r²SCAN gives AlB2-type CrB2 (P6/mmm) (remark: without LO-TO splitting) a maximum zone-center phonon frequency (no LO-TO splitting) of 883 cm-1.

PBEsol gives Er4PSb3 (Cmmm) an electronic density of states near the Fermi level (within about 0.2 eV) of 3.336 states/eV per atom, a DOS spin polarization near E$_F$ of -88.53 % and a maximum local spin moment of 2.612 μ_B.

PET-OMat-S (machine-learned potential) gives TaZrWMo (P4mm) an E$_{form}$ of 0.0 eV per atom.

LDA gives RuRhAu2 (I-4m2) (remark: without LO-TO splitting) a maximum zone-center phonon frequency (no LO-TO splitting) of 212 cm-1.

r²SCAN predicts that niobium (Nb) (Fddd) (external pressure of 6 GPa) has a calculated E$_g$ of 0.0 eV. As measured, Nb (phase not stated) at ambient pressure has a band gap of 0 eV (a metal, no gap).

r2SCAN+rVV10 gives tetragonal lead(II) oxide (-0.8% axial strain in the [100] direction) a softest optical mode frequency at q = 0 (negative if unstable) of 85.95 cm-1.

B1WC gives 3R-molybdenum diselenide (+1.5% strain along the [11$\bar{2}$0] axis, no transverse cell relaxation) a calculated E$_g$ of 1.6 eV. When MoSe2 (R3m) is measured, the optical gap is 1.54 eV (nanostructure, 1 layer, photoluminescence).

PBEsol predicts that BaScZn$_4$ (Pmmm) has an E$_{form}$ of -0.2 eV per atom.

HSE06 gives Mg$_2$Hf$_2$AsP$_3$ (Pm) (external pressure of 3 GPa) an electronic density of states near the Fermi level (within about 0.2 eV) of 0.104 states/eV per atom.

optB88-vdW predicts that H6O2ICl (R3m) (-3% biaxial strain in the (0001) plane, other dimensions held) (remark: doubtful: it relaxed to a cell whose proportions differ from the given one's by over 8%; without LO-TO splitting) has a maximum zone-center phonon frequency (no LO-TO splitting) of 2827 cm-1.

PET-OMat-S+D3(BJ) (machine-learned potential) gives Mg2CdZnS4 (P-4m2) a VRH shear modulus G of 19.87 GPa, a Young's modulus (Voigt–Reuss–Hill average) of 53.91 GPa, a c$_{11}$ of 95.86 GPa, a c$_{12}$ of 36.31 GPa, a c$_{13}$ of 55.20 GPa and a c$_{33}$ of 78.11 GPa.

OFR2 gives Ti$_3$Al$_5$ (Fmm2) an electronic density of states near the Fermi level (within about 0.2 eV) of 0.911 states/eV per atom.

r2SCAN+rVV10 predicts that Sn$_2$Cl$_3$Br (Cmcm) (remark: without LO-TO splitting) has a maximum zone-center phonon frequency (no LO-TO splitting) of 258 cm-1.

MACE-MPA-0 (machine-learned potential) gives aluminum monoxycarbide (Al$_2$CO) (P$\bar{4}$m2) an E$_{form}$ of -1.3 eV per atom.

HSE06 gives GaAl$_3$N$_4$ (R$\bar{3}$m) (biaxially strained by -3% in the (0001) plane, cell otherwise fixed) a calculated E$_g$ of 4.8 eV. As measured, Al0.75Ga0.25N (alloy, wurtzite, P63mc) has a band gap of 5.25 eV (film, 300 K, deep-UV photoluminescence).

PET-OMat-S (machine-learned potential) gives Zr$_2$Zn$_2$Al$_3$In (Fmmm) a volume of 18 Å3/atom.